Calculated properties

cubic Rb<sub>4</sub>ZrSe<sub>4</sub> (P-43m, No. 215) (same cell size and shape as Rb<sub>4</sub>TiSe<sub>4</sub>) was studied in r2SCAN, where its calculated band-gap energy equals 3.1 eV.

In experiments on BiSCl (Pnma), the band gap is 1.9 eV (powder). demicheleite-(Cl) (BiSCl) (Pnma) was studied in PBE0@PBE, where its calculated band-gap energy equals 3.1 eV.

monoclinic ZnSnAl<sub>4</sub>O<sub>8</sub> (C2/m, No. 12) ((001)-plane biaxial strain: +1.5%, cell clamped out of plane) was studied in PBEsol, where its calculated band-gap energy equals 0.3 eV.

FeO₆SnSr₂ (Fm3̄m, #225) was studied in PBEsol, where its calculated band-gap energy equals 0.0 eV.

In experiments on unstrained BeTe (F-43m), the band gap is 2.8 eV. wurtzite BeTe (P63mc) (+1.5% biaxial strain in the (0001) plane) was studied in PBEsol, where its calculated band-gap energy equals 2.2 eV.

As measured, unstrained Bi2Pd (β, I4/mmm) has a band gap of 0 eV (a metal, no gap). Bi2Pd (I4/mmm) (+2.4% biaxial strain in the (001) plane, other dimensions held) was studied in LDA, where its calculated band-gap energy equals 0.0 eV.

orthorhombic HfZr<sub>2</sub>TiO<sub>8</sub> (Cmm2, No. 35) was studied in PW91, where its calculated band-gap energy equals 2.6 eV.

Within HSE06@PBE, hexagonal Ba<sub>3</sub>SrNb<sub>2</sub>O<sub>9</sub> (P6<sub>3</sub>/mmc, No. 194) (external pressure of 2 GPa) is found to have a calculated band-gap energy of 5.2 eV.

Within HSEsol, tetragonal Sr<sub>2</sub>ZrTiO<sub>6</sub> (P4mm, No. 99) is found to have a calculated band-gap energy of 3.4 eV.

When unstrained MoO3 (orthorhombic alpha-MoO3, Pnma) is measured, the band gap is 3.2 eV. MoO<sub>3</sub>-II ([010] axis strained uniaxially by +1.6%) was studied in GW (G0W0@PBE), where its calculated band-gap energy equals 3.0 eV.

BaPbTi2O6 (I4mm) was studied in HSE06, where its calculated band-gap energy equals 3.2 eV.

hexagonal Co<sub>4</sub>GeSi (P-6m2, No. 187) (external pressure of 6 GPa) was studied in revPBE, where its calculated band-gap energy equals 0.0 eV.

Experiment gives Ba2BiTaO6 (R-3) a band gap of 3.2 eV (film, 40 nm, optical absorption). Within HSE06@PBE, tetragonal Ba<sub>2</sub>BiTaO<sub>6</sub> (I4/m, No. 87) ([001] axis strained uniaxially by +1.2%) is found to have a calculated band-gap energy of 3.8 eV.

Experiment gives GaPO4 (P3121) a band gap of 7.1 eV. Within PBE, α-GaPO<sub>4</sub> (P3<sub>1</sub>21, No. 152) is found to have a calculated band-gap energy of 4.4 eV.

monoclinic ZrTi<sub>2</sub>FeNi<sub>2</sub> (P2<sub>1</sub>/m, No. 11) was studied in PBE, where its calculated band-gap energy equals 0.0 eV.

In the lab, unstrained ScCuO2 (phase not stated) shows an optical gap of 3.3 eV. 2H-ScCuO<sub>2</sub> (P6<sub>3</sub>/mmc, No. 194) ((0001)-plane biaxial strain: +1.6%, cell clamped out of plane) was studied in HSE06 (remark: doubtful: the step to a band edge, which was taken from another method's bands, may not hold here), where its calculated band-gap energy equals 3.8 eV.